{"compound": "Ta4CoSi", "space_group": "I422", "method": "r²SCAN", "lattice constant a [Å]": 6.154, "lattice constant c [Å]": 4.973, "density [g/cm³]": 14.30, "mean distance to the nearest neighbour [Å]": 2.578, "mean distance from Si to its 10 nearest neighbours [Å]": 2.597}
{"compound": "Ta2O5", "space_group": "Cmmm", "system": "+2.4% biaxial strain in the (100) plane", "method": "rVV10", "calculated smallest direct gap [eV]": 2.831, "expt.": "unstrained Ta2O5 (Amm2): band gap 4.0 eV (powder, diffuse reflectance)"}
{"compound": "La2S3", "space_group": "C2/m", "method": "r²SCAN", "mean distance from the La site to its 6 nearest neighbours [Å]": 2.914}
{"compound": "CeSnO4", "space_group": "P4/mmm", "system": "-3% biaxial strain in the (001) plane", "method": "GGA-PBEsol", "lowest optical phonon at the zone centre (negative if imaginary) [cm⁻¹]": -277.0}